FePd$_6$Pt$_2$ (space group No. 136) by r2SCAN => cell volume per atom 14.8 A^3/atom
Zr$_3$Sn$_4$Sb$_2$ (space group No. 5) by r2SCAN => cell volume per atom 22.8 A^3/atom
La$_3$Zn$_2$Ga (space group No. 65) by r2SCAN => cell volume per atom 26.6 A^3/atom
GdY$_2$PdPt$_2$In$_3$ (space group No. 38) by r2SCAN => cell volume per atom 21.8 A^3/atom
RbCrV$_2$O$_7$ (space group No. 13) by r²SCAN+U => cell volume per atom 12.5 A^3/atom
LiTaO$_3$ (space group No. 2) by r2SCAN => cell volume per atom 12.2 A^3/atom; vs experiment: LiTaO3 (R3c): volume 10.56 Å³/atom (diffraction)
SrCrNiP$_2$ (space group No. 119) by r2SCAN => cell volume per atom 17.7 A^3/atom
Ti$_2$VMo (space group No. 216) by r2SCAN => cell volume per atom 15.8 A^3/atom